First-principles data

Calculations on thiourea (thiocarbamide) phase VI (No. 62) with DD-r2SCANH yield a calculated minimum vertical band gap of 6.154 eV.
With HSE06, we obtain for wurtzite indium monophosphide (No. 186) ((101̄0) in-plane biaxial strain of -1.6%) a calculated minimum vertical band gap of 1.558 eV, a total energy per atom referenced to zero strain of 5.658 meV atom⁻¹ and a mean in-plane stress (negative in compression) of -2.194 GPa. Experimentally, InP (P63mc) has a band gap of 1.42 eV (nanostructure, 300 K, photoluminescence).
Calculations on monoclinic Ca₂Ge₃O₈ (No. 12) with TM yield a calculated minimum vertical band gap of 3.620 eV.
With HSE06, we obtain for cinnabar cadmium(II) telluride a calculated minimum vertical band gap of 1.107 eV. As measured, CdTe (sphalerite, F-43m) has a band gap of 1.5 eV (at Γ).